DFT results

According to BLYP, CsCl-type HfRu has a V/N of 17.7 A^3/atom. When HfRu (Pm-3m) is measured, the volume is 16.90 Å³/atom (diffraction).
According to r2SCAN meta-GGA, Ti2ZnN (R-3m) (+2.4% uniaxial strain along [1-100]) has a V/N of 13.1 A^3/atom.
At the optB88-vdW level, BaClI (C2/m, monoclinic) shows a V/N of 39.9 A^3/atom.
At the SevenNet-l3i5 (machine-learned potential) level, Hf4MnTa4Ti7 (P-43m, cubic) shows a V/N of 18.3 A^3/atom.